First-principles data

| formula | space group | method | isotropic modulus of rigidity [GPa] | isotropic modulus of elasticity E [GPa] | isotropic Poisson's ratio | elastic modulus C<sub>11</sub> [GPa] | elastic modulus C<sub>12</sub> [GPa] | elastic modulus C<sub>13</sub> [GPa] | experiment |
|---|---|---|---|---|---|---|---|---|---|
| zincblende aluminum monophosphide | - | r2SCAN+D4 | 51.7 | 131 | 0.264 | 139 | 68.9 | 68.9 | - |
| V | Im-3m | revPBE+D3 | 42.4 | 119 | 0.404 | 311 | 154 | 154 | shear modulus 46.4 GPa, Young's modulus 124 GPa, Poisson's ratio 0.365 (isotropic), C11 229 GPa (single crystal, 300 K), C12 119 GPa (bcc) |
| Al<sub>2</sub>Mg<sub>3</sub>Si<sub>3</sub>O<sub>12</sub> | #230 | r2SCAN0 | 98.5 | 251 | 0.273 | 318 | 118 | 118 | shear modulus 90 GPa (garnet, 298 K), Poisson's ratio 0.27 (pyrope, 298 K), C11 296 GPa (pyrope, single crystal, 298 K, adiabatic), C12 111.1 GPa (single crystal, Brillouin spectroscopy) |
| α-PbAlO<sub>4</sub>B | - | vdW-DF-cx | 50.7 | 127 | 0.254 | 87.9 | 36.4 | 89.3 | - |
| hauerite (MnS2) | Pa-3 | r2SCAN+rVV10 | 40.7 | 102 | 0.251 | 128 | 38.3 | 38.3 | - |
| ZnTe | F-43m | PBE+D3 | 23.0 | 59.7 | 0.297 | 68.5 | 39.4 | 39.4 | shear modulus 23.4 GPa, Young's modulus 64 GPa (zincblende, isotropic polycrystal average), Poisson's ratio 0.3, C11 72.2 GPa (cubic), C12 40.8 GPa (zincblende, 298 K) |
| α-titanium aluminium carbide 312 | - | rVV10 | 126 | 297 | 0.183 | 346 | 74.9 | 69.0 | shear modulus 124 GPa, Young's modulus 297.5 GPa (295 K, pulse-echo ultrasound), Poisson's ratio 0.2 |
| niobium triselenide | #11 | rVV10 | 22.9 | 58.8 | 0.283 | 56.8 | 20.8 | 30.3 | Young's modulus 250 GPa (298 K, along chain axis, vibrating reed) |
| cubic scandium(III) fluoride | - | revPBE | 39.6 | 103 | 0.295 | 215 | 17.4 | 17.4 | - |
| zincblende cadmium monosulfide | - | r2SCAN+D4 | 16.7 | 45.9 | 0.377 | 74.1 | 56.4 | 56.4 | CdS (P63mc): shear modulus 15 GPa, Young's modulus 45 GPa; CdS (hexagonal, P63mc): Poisson's ratio 0.38 (polycrystal, 293 K) |
| nickelous oxide | #225 | vdW-DF-cx | 77.5 | 208 | 0.339 | 388 | 129 | 129 | shear modulus 84 GPa (298 K, fully dense), Young's modulus 220 GPa (298 K, fully dense), Poisson's ratio 0.28 (single crystal, 298 K), C11 271 GPa (298 K, ultrasonic), C12 125 GPa (NaCl-type, 296 K) |
| strontianite (strontium carbonate) | #62 | r2SCAN0 | 34.4 | 88.1 | 0.282 | 79.5 | 35.6 | 46.3 | shear modulus 32 GPa (strontianite (aragonite type), single crystal, 298 K, aggregate from single-crystal stiffnesses, Brillouin spectroscopy) |